LaHBr₂ (P6₃/mmc) was studied in r2SCAN+D3, where its E_form equals -1.84 eV/atom. Measurements on Na4SiO4 (P-1) find a formation enthalpy of -2100 kJ/mol (298 K, Kubaschewski's thermochemical tables). Within r2SCAN meta-GGA, tetrasodium silicate (Na₄SiO₄) (Cmcm) is found to have an E_form of -2.20 eV/atom. 4H-SiC grown at T = 1200 °C with anion share 1 and doped with Al to 10^17.4 cm^-3 was studied in VASP (PBEsol with hybrid band edges) (remark: an upper limit), where its log10 of the compensating charge concentration in cm⁻³ equals 12. Within BEEF-vdW, WTi₂B₆ (R-3m) (compare: mixture) is found to have an energy of formation ΔE_f at the BEEF-vdW level of -0.801 eV/atom, a σ(ΔE_f) over the BEEF-vdW ensemble of 0.104 eV/atom, an ensemble spread of the energy of decomposition into competing phases of 32 meV atom⁻¹ and a fraction of the ensemble in which it is lower in energy than the mixture of competing phases of 22 %. lanthanum dititanate (La₂Ti₂O₇) (Cmc2₁) was studied in a learned potential, on slabs that it relaxed and DFT didn't, where its average surface energy of the equilibrium crystal shape from slabs relaxed with a machine-learned potential rather than DFT equals 1.19 J/m², its area fraction of the dominant facet family in the Wulff shape (MLIP-relaxed slabs, no DFT relaxation) equals 39 %, its flatness of the Wulff polyhedron based on surface slabs relaxed only with a machine-learned force field equals 1.48, its Wulff shape elongation (MLIP-relaxed slabs, no DFT relaxation) equals 1.08 and its ECS sphericity from MLFF-relaxed slabs without DFT relaxation equals 0.87. B₂TeSe (P-3m1) was studied in HSE06+D3, where its volume per atom equals 17.8 Å3/atom. Within r2SCAN+rVV10, rubidium hexafluorotitanate(IV) (Rb₂TiF₆) (P-3m1) is found to have a m*_DOS,e of 35.97 m_e, an effective electron mass m_n* in the direction of lowest mass of 33.09 m_e, an energy separation to the next conduction band at the CBM of 0.05 eV, a hole DOS mass of 32.15 m_e, a hole effective mass in the lightest direction of 14.22 m_e and a largest principal effective mass of holes of 17.27 m_e. Within r2SCAN meta-GGA, Cu₅La₄BaO₁₃ (P4/m) is found to have a crystallographic density D_x of 7.07 g/cm3, a decomposition energy ΔE_d (compound minus competing phases) of -26 meV atom⁻¹, a cohesive energy E_c of 5.51 eV/atom and an electronic density of states at the Fermi level N(E_F) of 0.14 per eV per atom. TbNa₃Cl₆ (P-3c1) was studied in r2SCAN+rVV10, where its crystallographic density D_x equals 2.89 g/cm3 and its decomposition energy ΔE_d (compound minus competing phases) equals 15 meV atom⁻¹. When K2ZnF4 (I4/mmm) is measured, the volume is 15.42 Å³/atom (diffraction). layered perovskite dipotassium tetrafluorozincate was studied in r2SCAN meta-GGA, where its volume per atom equals 15.3 Å3/atom. InGeBO₅ (C2/c) was studied in HSE06 hybrid DFT, where its computed minimum direct band gap equals 4.55 eV. Within VASP (PBEsol with hybrid band edges), SnSe doped with sodium (10^18.5 cm⁻³) and yttrium (10^17 cm⁻³) and annealed at 250 °C following growth at 300 °C in 10^−2 bar of hydrogen with anion share 1 is found to have a common logarithm of the number of holes per cubic centimeter of 18.50, a log10 of the compensating charge concentration in cm⁻³ of 17, a log10 of the solid solubility limit in atoms/cm³ of 17.38 and a solute supersaturation Δμ of 0.0640 eV. Within the study of a defect (r2SCAN, against HSE06's band edges), the N_O defect in calcite-type indium(III) borate is found to have an E_f(defect) at E_F = (E_V + E_C)/2 for the most favorable chemical potentials of 2.39 eV. Within HSE06 hybrid DFT, YTaON2 (Cc) is found to have a magnetization M of 0.00 μB per atom. Within r2SCAN+rVV10, the GaLiSi (111) surface (F-43m) (remark: may be polar) is found to have a γ_surf of 1.01 J/m². Within r2SCAN meta-GGA, Sr5Al9 (R-3m) is found to have a crystallographic density D_x of 3.20 g/cm3, a decomposition energy ΔE_d (compound minus competing phases) of 0 meV atom⁻¹, a cohesive energy E_c of 3.25 eV/atom and an electronic density of states at the Fermi level N(E_F) of 0.41 per eV per atom. Within r2SCAN+rVV10, Al₄Ba₅Si₄H₆ (R3m) is found to have a volume per atom of 20.7 Å3/atom. SrCuScTe3 (Cmcm) was studied in r2SCAN+rVV10, where its magnetization M equals 0.00 μB per atom. Within r2SCAN meta-GGA, TiN: the TiN(001) surface with 2 O, 1 W and 3 H added, structure 7d3f46 is found to have a relative energy (starting structure = 0) of -0.25 eV. Within r2SCAN meta-GGA, the Hᵢ defect in Pd₃Sr (Pm-3m) is found to have a single-atom hydrogen binding energy in the host of 0.72 eV, a V(host + one H atom) − V(host) of 3.4 Å³ and a net cell magnetic moment change ΔM for one added H atom of 0.00 μB. NV⁻ in diamond with cap Si+Si+Si at (+1.2, +1.2, 0)% strain was studied in r2SCAN hyperfine tensor, where its ¹³C hyperfine dipole–dipole term b at the C1 position equals 28.6 MHz. OV⁰ (Ge+Ge+Ge cap) in 3C-SiC at strain ε = (+0.3, +0.3, −2)% was studied in VASP (PBE, k-mesh), where its ZPL energy equals 0.9804 eV. Within r2SCAN meta-GGA, the AgRhBa₂ (001) surface (Amm2) is found to have a γ_surf of 0.30 J/m². Within r2SCAN meta-GGA, YNbN2 (R-3m) is found to have a magnetization M of 0.00 μB per atom.